Simulation summary

CaO6RuSb2 [#146] by hybrid DFT (HSE06) (remark: doubtful) => mean atomic volume 16 A^3/atom
intermetallic Co6Al [#148] by SevenNet-l3i5 (machine-learned potential) => mean atomic volume 11 A^3/atom
In2Ir2MgNiTi3 [#38] by DFT (r2SCAN) => mean atomic volume 16 A^3/atom
cadmium mercury magnesium selenide (CdHg3MgSe5) [#44] by DFT-PBEsol => mean atomic volume 28 A^3/atom
Sc3Co2Al4 [P-6], spins alternating (0001) planes by MS0 => mean atomic volume 17 A^3/atom
intermetallic SrPtCuZn [#160] by DFT-PBEsol => mean atomic volume 21 A^3/atom
B2PSb [#122] by PBEsol+D3(BJ) => mean atomic volume 14 A^3/atom
Ge3Si4Sn [#38], at 1 GPa by DFT-PBEsol => mean atomic volume 22 A^3/atom
monoclinic Cu2S3Si, -1.5% biaxial strain in the (001) plane by r²SCAN+D3(BJ)-ATM => mean atomic volume 17 A^3/atom
intermetallic Cu4In3Sn3 [#156] by MACE-MPA-0 (machine-learned potential) => mean atomic volume 21 A^3/atom
Ba2Se3Sr2Te [#139], at 8 GPa by DFT (r2SCAN) => mean atomic volume 31 A^3/atom
indium tantalum niobium oxide (In2TaNbO8) [#3], +1.2% biaxial strain in the (010) plane by DFT-PBEsol => mean atomic volume 12 A^3/atom
Ta2Co [I4/mcm], +1.5% uniaxial strain along [110] by EAM (force field) => mean atomic volume 16 A^3/atom [experiment: unstrained Ta2Co (I4/mcm): volume 15.49 Å³/atom (diffraction)]
scandium titanium nitride (Sc3Ti5N8) [#166], +1% uniaxial strain along [1-100] by MACE-MPA-0 (machine-learned potential) => mean atomic volume 10 A^3/atom
wurtzite CdO [P63mc], +1% uniaxial strain along [11-20] by AM05 => mean atomic volume 16 A^3/atom [experiment: unstrained CdO (Fm-3m): volume 12.95 Å³/atom (diffraction)]
intermetallic W5Co [#65], -2.25% uniaxial strain along [100] by PET-OMat-S (machine-learned potential) => mean atomic volume 15 A^3/atom